the barium lanthanum copper sulfide BaLaCuS3 (space group Cmcm, #63) was studied in PBEsol, where its enthalpy of formation equals -1.77 eV atom⁻¹.
TlSe-type TlInTe2 was studied in PET-OMAD-S (machine-learned potential), where its elastic stiffness constant C44 equals 13.46 GPa, its isotropic Poisson ratio (VRH) equals 0.269, its longitudinal acoustic velocity (polycrystalline average) equals 2.327 km/s, its transverse wave speed cT in a polycrystalline solid equals 1.307 km/s and its Debye temperature ΘD from the average sound velocity equals 137.1 K. When it is measured, the Debye temperature is 148 K (TlSe type).
Within r2SCAN, CaAu2 (space group P6/mmm) is found to have an average volume per atom of 22.6 A^3/atom. As measured, CaAu2 (Imma) has a volume of 21.88 Å³/atom (diffraction).
Within r2SCAN-L, ordered Sc2Si0.5Ge0.5S (space group P2/m, #10) is found to have an enthalpy of formation of -1.42 eV atom⁻¹.
the La-Co-Sn compound LaCoSn (space group P4/nmm, #129) was studied in MACE-MPA-0 (machine-learned potential), where its enthalpy of formation equals -0.47 eV atom⁻¹.
Within MACE-MPA-0 (machine-learned potential), TaPt3 (space group I4/mmm) is found to have an enthalpy of formation of -0.68 eV atom⁻¹.
Mg3TeSe2 (space group Immm, #71) (-2% (010) biaxial strain) was studied in HSE06, where its electron effective mass m* equals 0.26 m_0.
Within PBEsol, Mo8Ru (space group I4/mmm) is found to have an elastic stiffness constant C33 of 457.1 GPa, an elastic stiffness constant C44 of 101.8 GPa, an isotropic Poisson ratio (VRH) of 0.323, a longitudinal acoustic velocity (polycrystalline average) of 6.401 km/s, a transverse wave speed cT in a polycrystalline solid of 3.274 km/s and a Debye temperature ΘD from the average sound velocity of 441.2 K.
Within HSE06, the Ca-Ir-Zn-Ga compound Ca2Ir4ZnGa3 (space group P-4m2, #115) is found to have a density of electronic states g(E) within roughly 0.2 eV on either side of the Fermi level of 0.263 states/eV per atom.
Within r2SCAN+rVV10, the molybdenum vanadium telluride Mo2VTe6 (space group C2/m, #12) is found to have an average volume per atom of 26.3 A^3/atom.
ordered Pt5Se0.5S3.5 (space group P1, #1) was studied in r2SCAN+rVV10 (remark: doubtful: it includes the strain energy of another functional's geometry), where its enthalpy of formation equals -0.44 eV atom⁻¹.
Within MACE-MPA-0 (machine-learned potential), the Mn-Co-Ga compound MnCo3Ga2 (space group P-3m1, #164) (ε_[1-100] = +1.2%, uniaxial) is found to have an average volume per atom of 12.0 A^3/atom.
Within PET-OMat-S (machine-learned potential), the Sr-Au-Cu compound SrAuCu4 (space group P-6m2, #187) is found to have an isotropic shear modulus μ (Hill approximation) of 30.77 GPa, an E_VRH of 82.21 GPa, an elastic stiffness constant C11 of 110.7 GPa, an elastic stiffness constant C12 of 56.36 GPa, an elastic stiffness constant C13 of 70.79 GPa and an elastic stiffness constant C33 of 148.3 GPa.
Within r2SCAN, Ag3TlGa2Se6 (space group C2/m) is found to have an enthalpy of formation of -0.30 eV atom⁻¹.
the Mg-Pd-Ga compound Mg3Pd4Ga2 (space group P-3m1, #164) was studied in optB86b-vdW, where its density of electronic states g(E) within roughly 0.2 eV on either side of the Fermi level equals 0.366 states/eV per atom.
Within PET-OMat-S (machine-learned potential), the Ag-Pd-Al compound AgPd7Al8 (space group Cm, #8) is found to have an enthalpy of formation of -0.65 eV atom⁻¹.
wurtzite InSb (ε_[0001] = +1.2%, uniaxial) was studied in LDA (VWN), where its calculated bandgap energy equals 0.00 eV. As measured, unstrained InSb (ZnS type, F-43m) has a band gap of 0.17 eV (298 K).
Within HISS, Mg2MnPN4 (space group Fmm2, #42) is found to have a calculated bandgap energy of 1.63 eV.
Within DD-r2SCANH, CsHTe (space group P21/m) (at 2 GPa) is found to have a calculated minimum direct band gap of 2.744 eV.
the Cu-In-Sn compound Cu2InSn (space group Amm2, #38) was studied in PBEsol, where its enthalpy of formation equals 0.00 eV atom⁻¹.
Within r2SCAN, the Mg-La-Pd compound MgLaPd (space group C2/m, #12) (under 2 GPa pressure) is found to have an average volume per atom of 24.2 A^3/atom.
Within HSE06, Mn4AuC2As (space group P-6m2, #187) is found to have a calculated bandgap energy of 0.00 eV.
the W-Ga compound W2Ga3 (space group P-1, #2) was studied in r2SCAN-L, where its density of electronic states g(E) within roughly 0.2 eV on either side of the Fermi level equals 0.489 states/eV per atom.
Within PBEsol+DMFT, CoCN2 (space group P63/mmc, #194) is found to have a largest screened d-shell local moment in the paramagnetic phase of 0.444 μ_B, a highest instantaneous on-site magnetic moment of the d electrons of 1.378 μ_B and a quasiparticle mass enhancement of 1.839.
Within HISS, Fe2NiSn (space group P4/mmm) is found to have a density of electronic states g(E) within roughly 0.2 eV on either side of the Fermi level of 0.267 states/eV per atom, a spin polarization near the Fermi level of -17.53 % and a highest spin moment of any atom of 3.278 μ_B.
Within HSE06+D3(BJ), CH4N2O (space group P21212, #18) (under 2 GPa pressure) is found to have a calculated minimum direct band gap of 7.313 eV and a hole effective mass mh* harmonically averaged over directions of 3.308 m_0.
ZrV3S5Te3 (space group P3m1) was studied in rev-vdW-DF2, where its enthalpy of formation equals -0.82 eV atom⁻¹.
ordered Mg0.125Cd0.125Hg0.5Zn0.25Te (space group Cm, #8) was studied in r2SCAN, where its average volume per atom equals 33.5 A^3/atom.
Within PBEsol0, the cesium potassium tin fluoride CsKSnF6 (space group P312, #149) is found to have a calculated bandgap energy of 8.52 eV.
C6H8O4 (space group P1, #1) (+2.4% (010) biaxial strain) was studied in SCAN+rVV10 (remark: doubtful), where its hole effective mass mh* harmonically averaged over directions equals 4.577 m_0.
BiAs2PSe2Te4 (space group Pm, #6) was studied in r2SCAN+rVV10 (remark: doubtful: the gap is so narrow that the bands may be inverted), where its electron effective mass m* equals 0.18 m_0.
Within r2SCAN, the cadmium tin fluoride Cd3SnF2 (space group Cmcm, #63) (under 1 GPa pressure) is found to have an average volume per atom of 19.5 A^3/atom.